{"formula": "LiBiHf2O6", "sg": "C2/m, no. 12", "case": "biaxially strained by +1.6% in the (001) plane", "xc": "PBE", "theoretical bandgap [eV]": 3.3}
{"formula": "stishovite (SiO2)", "sg": "P42/mnm", "xc": "HSE06", "theoretical bandgap [eV]": 7.1, "experiment": "optical gap = 8.75 eV (single crystal, 290 K, optical absorption threshold)"}
{"formula": "VCoSi", "sg": "F-43m, no. 216", "xc": "PET-OMat-S+D3(BJ) (machine-learned potential)", "remark": "without LO-TO splitting", "maximum zone-center phonon frequency (no LO-TO splitting) [cm^-1]": 374}
{"formula": "CsCl-type LaHg", "xc": "PBEsol", "volume [Å3/atom]": 28, "experiment": "volume = 28.25 Å³/atom (diffraction)"}
{"formula": "corundum-type Ga2O3", "case": "biaxially strained by -1.2% in the (0001) plane", "xc": "PET-OMat-S (machine-learned potential)", "volume [Å3/atom]": 10, "experiment": "unstrained Ga2O3 (C2/m): volume = 10.44 Å³/atom (273 K, diffraction)"}
{"formula": "VOF", "sg": "P21/c, no. 14", "case": "[001] axis strained by +1%, remaining dimensions unchanged", "xc": "CHGNet 0.3.0 (machine-learned potential)", "energy relative to the unstrained structure [meV/atom]": 0.757, "σ_uniaxial (tensile > 0) [GPa]": 2.150}
{"formula": "WMo3Se2Te6", "sg": "P3m1", "case": "-0.75% uniaxial strain along [0001]", "xc": "rVV10", "average Poisson strain [%]": 0.070}
{"formula": "SnGeSiSe6", "sg": "P2, no. 3", "xc": "SCAN", "theoretical E_g (direct) [eV]": 0.606}
{"formula": "hcp Mg", "sg": "P63/mmc", "xc": "r²SCAN", "minimum optical phonon frequency ω_min at the Γ point (imaginary modes negative) [cm^-1]": 134.1}
{"formula": "SnWO5", "sg": "Pm, no. 6", "xc": "HSE06@PBE", "theoretical bandgap [eV]": 2.1}
{"formula": "ordered Hf0.75Zr0.25O2", "sg": "P-4m2, no. 115", "xc": "r2SCAN+rVV10", "remark": "doubtful", "reciprocal of the direction-averaged inverse hole effective mass [m0]": 1.230}
{"formula": "NbCoSi2", "sg": "Pmmm, no. 47", "case": "with the lattice vectors of HfCoSi2", "xc": "r²SCAN", "N(E) within ~0.2 eV of E_F [states/eV per atom]": 0.612, "average v_F [10⁵ m/s]": 3.849, "spin polarisation near the Fermi level [%]": -18.91, "largest local magnetic moment (spin contribution) [μB]": 1.156}
{"formula": "OsPSb", "sg": "Pmn21, no. 31", "xc": "PBEsol", "electron band mass [m0]": 0.66}
{"formula": "RuNiGeSi", "sg": "Pm, no. 6", "xc": "LDA", "formation energy per atom [eV per atom]": -0.5}
{"formula": "IrRhPd2", "sg": "C2/m, no. 12", "xc": "PBEsol", "distance from palladium to the closest atom in its first coordination shell [Å]": 2.697, "distance from palladium to the furthest atom in its first coordination sphere [Å]": 2.723}
{"formula": "FeTaSe4", "sg": "P-6m2, no. 187", "case": "ISPIN = 1", "xc": "r2SCAN+rVV10", "volume [Å3/atom]": 20}